First-principles data

r²SCAN predicts that Ta$_{3}$Fe$_{2}$Si (C2/m) (remark: the magnetic order is undecided) has a maximum on-site magnetic moment of 2.44 Bohr magnetons, a volume magnetization μ$_{0M}$ of 0.00 T, an unsigned degree of spin polarisation at E$_{F}$ of 0.00 % and a magnetic energy difference ΔE = E$_{other}$ − E$_{FM}$ (lowest-energy other order) of -1 meV per magnetic atom.

r²SCAN predicts that ThFe$_{4}$Si (P3m1) has a formation energy of -0.14 eV atom⁻¹.

r2SCAN+U predicts that CaNiMoO$_{6}$ (P-6c2) has a formation energy of -1.88 eV atom⁻¹.

r2SCAN+D4 gives ZrSi$_{2}$S$_{6}$ (P2/m) a formation energy of -1.09 eV atom⁻¹.

r²SCAN gives Tc$_{2}$FeAl (P4/mmm) a net magnetization of 0.00 μB per atom.

the RPA on formation and cohesion (on r2SCAN's orbitals) predicts that T2-MgAl$_{2}$C$_{2}$ has an ACFDT-RPA formation energy of -0.27 eV atom⁻¹ and an atomisation energy per atom within the random phase approximation (RPA) of 4.67 eV atom⁻¹.

HSE06+D3 gives RhMo2Te4 (P-1) a net magnetization of 0.00 μB per atom.

r²SCAN gives Ti$_{2}$MoCr (Pmma) a density of 6.53 g cm⁻³, an E$_{hull}$ (compound itself excluded from the hull) of 51 meV atom⁻¹, a crystal binding energy relative to isolated atoms of 4.64 eV atom⁻¹ and a density of states at the Fermi energy of 0.96 per eV per atom.

r2SCAN+rVV10 gives the MoAgAsS(10-16) surface (P6$_{3}$mc) (remark: may be polar) a surface energy per unit area of 1.32 J m⁻².

r²SCAN gives AlClF$_{4}$ (P2$_{1}$/c) an average volume per atom of 13.7 Å³/atom.

r2SCAN+rVV10 gives Cu$_{2}$CoSe$_{3}$ (P-3) a formation energy of -0.25 eV atom⁻¹.

r2SCAN+rVV10 predicts that Au2CSe (P1) has a formation energy of 0.04 eV atom⁻¹.

r²SCAN predicts that the (001) surface of AuGaSe2 (C2) has a VBM depth below vacuum of 5.94 eV.

r²SCAN gives Hf$_{3}$In$_{2}$Ga (P4/mmm) a formation energy of -0.32 eV atom⁻¹.

r²SCAN predicts that the ZnZrN$_{2}$(100) surface (I4$_{1}$/amd) has a surface energy per unit area of 1.22 J m⁻².

In experiments on Na2MnP5O15 (P21/m), the volume is 12.99 Å³/atom (diffraction). r2SCAN+U gives Na$_{2}$MnP$_{5}$O$_{15}$ (P2$_{1}$/m) an average volume per atom of 13.0 Å³/atom.